Computed values

HSE06@PBE gives a (010)-oriented surface of Ta2O5 (tantalum(V) oxide) (Pmmn) (6.6 Å thick layer) a theoretical minimum vertical band gap of 4.724 eV. In the lab, bulk Ta2O5 (Amm2) shows a band gap of 4.0 eV (powder, diffuse reflectance).